Computed values

At the PBEsol level, Cs2AgSbCl6 double perovskite in Fm-3m (+3.6% biaxial strain in the (111) plane, other dimensions held) shows an effective mass of electrons of 0.35 m_e.

At the PBEsol level, normal spinel Mg2SnO4 shows an effective mass of electrons of 0.26 m_e.

According to PBEsol, 3C-SiC (ε = +2% along [001], all other strain components zero) has an effective mass of electrons of 0.29 m_e. In the lab, unstrained SiC (zincblende, F-43m) shows an electron mass of 0.31 m_e.

At the optB88-vdW level, cubic SrF2 in Fm-3m shows an effective mass of electrons of 0.51 m_e.

According to SCAN, tetragonal KHF2 has an effective mass of electrons of 0.57 m_e.

At the PBE level, the scandium aluminum nitride ScAlN2 in R3m shows an effective mass of electrons of 1.77 m_e.

According to TASK, zinc-blende ZnS in F-43m (-1.5% uniaxial strain along [001]) has an effective mass of electrons of 0.24 m_e. Experiment gives unstrained ZnS (cubic, F-43m) an electron mass of 0.34 m_e.

According to LDA, half-Heusler TiIrSb in F-43m has an effective mass of electrons of 0.61 m_e.

According to PBEsol, MgSiO3 ilmenite (under an applied pressure of 12 GPa) has an effective mass of electrons of 0.41 m_e.

According to r2SCAN, zinc-blende BP in F-43m has an effective mass of electrons of 0.31 m_e. Experimentally, it has an electron mass of 0.67 m_e (zincblende, 300 K).

At the PBEsol+SOC level, ZrSiC2 in R3m (ε = +2.25% along [0001], all other strain components zero) shows an effective mass of electrons of 0.49 m_e.

According to optB88-vdW, the yttrium scandium indium nitride YScIn2N4 in I-4m2 has an effective mass of electrons of 0.19 m_e.

At the RPBE level, GaBPSb in P3m1 shows an effective mass of electrons of 0.39 m_e.

According to PBEsol, GaBNP in P3m1 has an effective mass of electrons of 0.24 m_e.

According to LDA, B1 PbSe ((001) biaxial strain, ε∥ = +2.25%, ε⊥ = 0) (remark: doubtful: the gap is so narrow that the bands may be inverted) has an effective mass of electrons of 0.11 m_e. In experiments on unstrained PbSe (Fm-3m), the electron mass is 0.3 m_e (density-of-states).

According to GFN1-xTB (tight binding), cubic BAs in F-43m (+1% biaxial strain in the (001) plane) has an effective mass of electrons of 0.36 m_e.

According to PBEsol, BN in F-43m has an effective mass of electrons of 0.38 m_e.

At the LDA (VWN) level, the rubidium sodium rhodium fluoride Rb2NaRhF6 in Fm-3m shows an effective mass of electrons of 1.81 m_e.

According to GLLB-SC, GaAlP2 in P-4m2 has an effective mass of electrons of 0.47 m_e.

At the AM05 level, Mg2GeO4 in Fd-3m (+0.75% isotropic strain within the (001) plane) shows an effective mass of electrons of 0.31 m_e.

According to r2SCAN+D4, the cadmium telluride CdTe ((110) biaxial strain, ε∥ = -1.5%, ε⊥ = 0) has an effective mass of electrons of 0.10 m_e. Experiment gives unstrained CdTe (F-43m) an electron mass of 0.096 m_e.

At the rSCAN level, B2AsSb in R3m (at 8 GPa) shows an effective mass of electrons of 0.30 m_e.

According to PBEsol, the scandium yttrium nitride ScYN2 in R3m (lattice fixed to that of ScInN2) has an effective mass of electrons of 0.94 m_e.

According to LDA, the magnesium zinc oxide MgZnO2 in P3m1 ([0001] axis strained uniaxially by +3%) has an effective mass of electrons of 0.25 m_e.